| Crystal | Space group | Case | Theory | Remark | Result | expt. |
|---|---|---|---|---|---|---|
| BiNbI8 | C2/m | - | HSE03 | - | calculated bandgap 0.49 eV | - |
| 3R-RhCuO<sub>2</sub> | - | +1.6% strain along [1-100], no Poisson relaxation | DFT (r2SCAN) | doubtful | CBM effective mass 0.57 mₑ | - |
| wurtzite ZnSe | P63mc | - | DFT (r2SCAN) | - | ΔH<sub>f</sub> -0.84 eV per atom | ZnSe (F-43m): formation enthalpy = -163 kJ/mol (298 K) |
| hexagonal FeMnAs | P-62m, #189 | (10-10) plane strained biaxially by -1.5% | DFT-PBE | - | c-axis lattice parameter 3.292 Å; mass density 7.965 g/cm3; mean nearest-neighbour distance 2.411 Å; minimum distance from As to its nearest neighbors 2.333 Å; first-shell As bond distance (max.) 2.571 Å; relative change in the (10-10) interplanar spacing 1.448 % | unstrained FeMnAs (P-62m): a = 6.263, c = 3.544 Å (diffraction) |
| beta-MnB | - | (001) plane strained biaxially by +3% | DFT-PBEsol | - | calculated bandgap 0.00 eV | unstrained MnB (Pnma): band gap = 0 eV (a metal, no gap) |
| cubic Pd | Fm-3m, #225 | - | DFT (r2SCAN) | doubtful | mass density 11.80 g/cm3 | density = 12.02 g/cm³ (at STP) |
| hexagonal Al<sub>2</sub>InB<sub>3</sub>N<sub>6</sub> | P-6m2, #187 | - | rVV10 | - | ΔH<sub>f</sub> 0.25 eV per atom | - |
| monoclinic Ti<sub>3</sub>SeS<sub>2</sub> | Cm, #8 | - | DFT (LDA) | doubtful | density of electronic states g(E) within roughly 0.2 eV on either side of the Fermi level 0.203 states/eV per atom | - |